Nd4Ni3O10 (P21/c): theory against experiment

### Volume
| source | value | notes |
|---|---|---|
| r2SCAN+U | 11.92 Å³/atom | calculated |
| lab | 11.81 Å³/atom | diffraction |